DFT results

Task: estimate the hybrid DFT (HSE06) result for a (100)-oriented surface of magnesium zinc oxide MgZnO2 (Pmmn, orthorhombic) (9.0 Å film).
Answer: calculated minimum direct energy gap 2.418 eV
In experiments on MgZnO2 (alloy, P63mc), the band gap is 4.5 eV (film).